DFT results

Task: estimate the PET-OMAD-S (machine-learned potential) result for ScInAl₂N₄ in I4̄, tetragonal (-2% biaxial strain in the (001) plane).
Answer: average volume per atom 12.3 Å^3/atom

Task: estimate the GGA-PBEsol result for TiTaCSn in P3m1.
Answer: average volume per atom 17.9 Å^3/atom

Task: estimate the r²SCAN result for SrCu₂As₂ in P3̄m1, trigonal (+2.4% biaxial strain in the (0001) plane).
Answer: average volume per atom 20.9 Å^3/atom

Task: estimate the GGA-PBE result for L12 Ni3Fe in Pm-3m (-1% biaxial strain in the (001) plane).
Answer: average volume per atom 11.0 Å^3/atom
In the lab, unstrained Ni3Fe (Pm-3m) shows a volume of 11.14 Å³/atom (diffraction).

Q: What does AM05 give for NbAl₅ in P6₃22, hexagonal (-0.8% uniaxial strain along [0001])?
A: The average volume per atom is 15.9 Å^3/atom.

Q: What does vdW-DF-C09 give for Ca2Fe2OS2F2 in I4/mmm?
A: The average volume per atom is 14.0 Å^3/atom.

Task: estimate the PET-OMat-S+D3(BJ) (machine-learned potential) result for YScGaN3 in P3m1 (-0.75% biaxial strain in the (0001) plane).
Answer: average volume per atom 11.6 Å^3/atom

Q: What does r²SCAN give for HMnO₂ in Pnma, orthorhombic (started as Pnma) (remark: not the ground state)?
A: The average volume per atom is 8.8 Å^3/atom.
In the lab, it shows a volume of 8.72 Å³/atom (diffraction).

Q: What does GGA-PBE give for CsCl-type TlI?
A: The average volume per atom is 39.1 Å^3/atom.
Experiment gives TlI (Pm-3m) a volume of 36.99 Å³/atom (diffraction).

Task: estimate the GGA-PBEsol result for alpha-CuInSe₂ (at 4 GPa).
Answer: average volume per atom 22.8 Å^3/atom
In experiments on CuInSe2 (I-42d) at ambient pressure, the volume is 24.26 Å³/atom (diffraction).

Q: What does GGA-PBEsol give for Li₂IrMoO₆ in R3, rhombohedral?
A: The average volume per atom is 9.9 Å^3/atom.

Task: estimate the GGA-PBEsol result for AlB2-type YB2 in P6/mmm (+2.4% biaxial strain in the (0001) plane).
Answer: average volume per atom 12.3 Å^3/atom
In experiments on unstrained YB2 (P6/mmm), the volume is 11.98 Å³/atom (diffraction).

Task: estimate the AM05 result for NbMo in Pm3̄m, cubic.
Answer: average volume per atom 16.2 Å^3/atom

Task: estimate the PET-OMAD-S (machine-learned potential) result for VNbC₂ in R3̄m, rhombohedral.
Answer: average volume per atom 9.9 Å^3/atom

Q: What does PBE+D3(BJ) give for Janus PtSSe in P3m1 (P3m1 order with 100% unlike pairs)?
A: The average volume per atom is 18.4 Å^3/atom.

Task: estimate the GGA-PBE result for hcp Cu in P63/mmc (started as hcp).
Answer: average volume per atom 12.1 Å^3/atom
Experiment gives Cu (Fm-3m) a volume of 11.60 Å³/atom (diffraction).

Task: estimate the MACE-MPA-0 (machine-learned potential) result for Mg₆SnZnSe₈ in C2/m, monoclinic.
Answer: average volume per atom 21.6 Å^3/atom

Q: What does optB88-vdW give for Ta₂VN₃ in P6̄, hexagonal?
A: The average volume per atom is 10.8 Å^3/atom.

Q: What does GGA-PBEsol give for TiOS in Cmmm?
A: The average volume per atom is 14.0 Å^3/atom.

Q: What does EAM (force field) give for TiZr₂Al in R3̄m, rhombohedral (-1.6% uniaxial strain along [11-20])?
A: The average volume per atom is 20.5 Å^3/atom.

Q: What does PET-OMat-S+D3(BJ) (machine-learned potential) give for Pb3ZrTi2O9 in Pmm2 (-4.5% biaxial strain in the (010) plane)?
A: The average volume per atom is 12.8 Å^3/atom.

Task: estimate the PET-OMat-S (machine-learned potential) result for MnMoP₂ in P3̄m1, trigonal.
Answer: average volume per atom 13.6 Å^3/atom

Q: What does GGA-PBE give for In₃GaO₆ in R3, rhombohedral?
A: The average volume per atom is 12.3 Å^3/atom.

Task: estimate the GGA-PBE result for NiPt₃Si₄ in Pm, monoclinic (-1.2% biaxial strain in the (001) plane).
Answer: average volume per atom 14.4 Å^3/atom

Task: estimate the GGA-PBE result for Ge₂SeSO₆ in Pm, monoclinic.
Answer: average volume per atom 16.6 Å^3/atom

Task: estimate the GGA-PBEsol result for SnGeSiN4 in Cm.
Answer: average volume per atom 10.4 Å^3/atom

Q: What does PET-OMAD-S (machine-learned potential) give for MgZnO₂ in Pmmn, orthorhombic (+3.6% uniaxial strain along [001])?
A: The average volume per atom is 9.7 Å^3/atom.

Task: estimate the PBE+D3(BJ) result for Sb₂Te₃ in R3̄m, rhombohedral (-1.5% biaxial strain in the (0001) plane).
Answer: average volume per atom 31.0 Å^3/atom
When unstrained Sb2Te3 (R-3m) is measured, the volume is 31.24 Å³/atom (diffraction).

Task: estimate the GGA-PBEsol result for Pb2HfTiO6 in Pmm2 (+1% biaxial strain in the (100) plane).
Answer: average volume per atom 13.5 Å^3/atom

Task: estimate the AM05 result for Li₄Tl₂CSe in R3̄m, rhombohedral.
Answer: average volume per atom 19.0 Å^3/atom

Q: What does r²SCAN give for W₁₂TaMo in P1̄, triclinic?
A: The average volume per atom is 16.0 Å^3/atom.

Q: What does r²SCAN give for Ta₃Nb₃V₂N₈ in P3m1, trigonal (-1% uniaxial strain along [11-20])?
A: The average volume per atom is 10.3 Å^3/atom.